ScPdSb [Imm2, orthorhombic], +0.75% biaxial strain in the (110) plane, indexed on the ordered cell; PBEsol; theoretical widest gap in the density of states around E_F 0.225 eV; theoretical HOMO-LUMO energy gap ΔE_HL 0.225 eV; vs measured: unstrained ScPdSb (F-43m): band gap = 0.23 eV